Computed values

fluorite-type ScH2 (space group Fm-3m) by PET-OMAD-S (machine-learned potential) -> bulk modulus B 96 GPa [expt.: bulk modulus 114 GPa]
half-Heusler ZrNiSn (space group F-43m) by PBEsol -> bulk modulus B 135 GPa
rhombohedral NaNCO (space group R3m), biaxial ε∥ = +2.4%, (0001) plane by LDA -> E_strained − E_unstrained 2.102 meV/atom, average in-plane stress (σxx + σyy)/2 (tensile > 0) 1.052 GPa
cassiterite (SnO2), input structure in space group 58, Pnnm by PBEsol on HSE06 bands+SOC -> isotropic average of the electron mobility at T = 300 K 338.0 cm2/V·s, basal-plane electron mobility at 300 K 288.2 cm2/V·s, electron mobility along the c axis at 300 K 437.5 cm2/V·s [expt.: electron mobility 255 cm²/(V s) (cassiterite, lattice mobility), electron mobility 250 cm²/(V s) (rutile), electron mobility 260 cm²/(V s) (approximate)]
trigonal SnSi3 (space group P3m1), biaxial ε∥ = -2.4%, (0001) plane by r2SCAN -> V/N 22.5 A^3/atom
ferroelectric NaNO2, biaxial ε∥ = +1%, (010) plane by PBEsol -> electron effective mass m* 2.82 m_0
B2 LiI by HSE06 -> calculated band gap 2.56 eV [expt.: LiI (rock salt, Fm-3m): band gap 6.1 eV (mostly low-temperature values)]
cubic ZnO (space group F-43m), external pressure of 6 GPa by PBE -> calculated Eg (direct) 0.740 eV [expt.: ZnO (zinc blende, F-43m) at ambient pressure: band gap 3.27 eV]
tetragonal TaHfC2 (space group P4/mmm) by PET-OMAD-S (machine-learned potential) -> single-crystal elastic constant C44 128.0 GPa, isotropic Poisson ratio (VRH) 0.240, polycrystalline longitudinal sound velocity 5.959 km/s, transverse wave speed cT in a polycrystalline solid 3.484 km/s, elastic-constant Debye temperature TD 509.6 K
NbSiC2 (space group P-4m2) by SevenNet-0 (machine-learned potential) (remark: without LO-TO splitting) -> highest optical phonon frequency at Γ 690 cm-1
cubic diamond (C) by PBE -> bulk modulus B 433 GPa [expt.: bulk modulus 442 GPa (diamond, ultrasonic measurement)]
V2AlC MAX phase, external pressure of 3 GPa by PBEsol -> density of states within about 0.2 eV of the Fermi energy 0.536 states/eV per atom
orthorhombic OsB2 (space group Pmmn), +2.4% biaxial strain in the (010) plane by r2SCAN -> density of states within about 0.2 eV of the Fermi energy 0.203 states/eV per atom, direction-averaged Drude plasma frequency 4.535 eV, ρ × λ (directional average) 15.37 10⁻¹⁶ Ω m², E_strained − E_unstrained 21.55 meV/atom, average in-plane stress (σxx + σyy)/2 (tensile > 0) 15.01 GPa
ZrCoBi (space group F-43m) by PET-OMAD-S (machine-learned potential) (remark: without LO-TO splitting) -> highest optical phonon frequency at Γ 220 cm-1
cubic LaPb3Te4 (space group Pm-3m) by PET-OMAD-S (machine-learned potential) -> formation energy per atom -0.63 eV atom⁻¹
tetragonal MgZn2O3 (space group I-4m2) by HSE06@PBE -> calculated band gap 3.24 eV [expt.: MgZn2O3 (alloy, P63mc): band gap 3.99 eV (film, optical transmission)]